Simulation summary

Calculations on the (010) facet of nisbite (nickel diantimonide) (12.5 Å thick) with r2SCAN yield an electron work function of 4.65 eV. Calculations on the (010) facet of zuktamrurite (iron diphosphide) (8.4 Å thick) with LDA (remark: doubtful) yield an electron work function of 5.43 eV. With PW91, we obtain for a sheet of WNbS4 an electron work function of 6.00 eV. Calculations on neutral Bi_Te (site 2 of 6) in a sheet of Bi3SbTe6 (cell size N_atoms = 20) with PBE+D3 (remark: doubtful) yield an electron work function of 4.96 eV. Calculations on the (100) InAgHf4 surface (#12) (11.6 Å thick) with rSCAN yield an electron work function of 4.01 eV. Calculations on the (100) NiRu surface (#12) (16.7 Å thick) with PBE yield an electron work function of 4.84 eV. Calculations on the (11-20) facet of niccolite (nickel arsenide) (5.5 Å thick) with vdW-DF-cx yield an electron work function of 4.96 eV. With PBE, we obtain for the (100) VZrSi surface (#129) (9.2 Å thick) an electron work function of 3.89 eV. With LDA, we obtain for a (100) film of VO2 (about 9 Å thick) an electron work function of 6.08 eV. With PBEsol, we obtain for the (111) surface of L12 Pd3Fe (Pm-3m) (8.8 Å film) an electron work function of 5.10 eV. In experiments on CuO (C2/c), the work function is 5.34 eV (photoelectric threshold of semiconductor, surface possibly not fully clean). Calculations on the (101) facet of CuO (cupric oxide) (#131) (5.1 Å thick) with LDA yield an electron work function of 6.05 eV. With r2SCAN, we obtain for neutral Vac_O in a sheet of VOCl (vanadium(III) oxychloride) (cell size N_atoms = 24) (remark: doubtful) an electron work function of 5.64 eV. With PBEsol, we obtain for Ge substituting for Ga in a sheet of InGaTe2 (1 in 9) (remark: doubtful) an electron work function of 4.29 eV. With r2SCAN, we obtain for the (11-20) MoSiC2 surface (#186) (4.7 Å thick) an electron work function of 4.72 eV. With PBEsol, we obtain for the (10-10) surface of Ir2AlSi2 (P-3m1) (3.6 Å film) an electron work function of 4.97 eV. Measurements on Al (fcc, Fm-3m) find a work function of 4.19 eV. Calculations on the (10-10) surface of hcp Al (P63/mmc) (9.9 Å film) with MS2 yield an electron work function of 4.08 eV. With PBE, we obtain for the (11-20) InAgAu3 surface (#156) (9.2 Å thick) an electron work function of 4.61 eV. Calculations on the (110) TiTaSi4 surface (#22) (6.2 Å thick) with PBEsol yield an electron work function of 4.28 eV. Measurements on Te (P3121) find a work function of 4.8 eV (approximate value). Calculations on the (10-11) trigonal tellurium surface (14.8 Å thick) with r2SCAN yield an electron work function of 5.36 eV. When C (graphene, P63/mmc) is measured, the work function is 4.34 eV (monolayer, film). With HSE03, we obtain for a sheet of rhombohedral graphite (carbon) (2 ML) (remark: doubtful) an electron work function of 4.32 eV. Calculations on the (100) NbTaSb2 surface (#44) (5.5 Å thick) with PBEsol yield an electron work function of 4.29 eV. With PBE, we obtain for the (010) BaSb2 surface (#12) (12.9 Å thick) an electron work function of 3.43 eV. With PBE, we obtain for the (001) VTiSi4 surface (#13) (8.1 Å thick) an electron work function of 4.14 eV. Calculations on the (010) Cu2Ni surface (#71) (7.2 Å thick) with PBE yield an electron work function of 4.69 eV. Calculations on a (100) film of SnSrP (thickness: approx. 9 Å, indexing: ordered cell, substitution: Cd for outermost Sn) with PBEsol yield an electron work function of 3.69 eV. Measurements on NiSi (Pnma) find a work function of 4.84 eV (approximate value). With vdW-DF-C09, we obtain for the (100) MnP-type nickel monosilicide surface (5.2 Å thick) an electron work function of 4.88 eV. With PBE, we obtain for the (110) NiPtSi2 surface (#99) (6.9 Å thick) an electron work function of 5.01 eV. With PBEsol, we obtain for a (110) film of CoAl (cobalt aluminide) (with a thickness of about 10 Å) an electron work function of 4.96 eV. Calculations on the (001) facet of BaSi (barium monosilicide) (#63) (10.2 Å thick) with PBE yield an electron work function of 2.48 eV. With r²SCAN+SOC, we obtain for the (110) surface of WCuAl4 (Cmme) (6.7 Å film) an electron work function of 4.32 eV. Calculations on neutral V_N in a sheet of ZrNCl (zirconium nitride chloride) (cell size N_atoms = 24) with revTPSS (remark: doubtful) yield an electron work function of 4.49 eV. Calculations on the (110) surface of NaBi (P4/mmm) (4.9 Å film) with PBE yield an electron work function of 3.00 eV.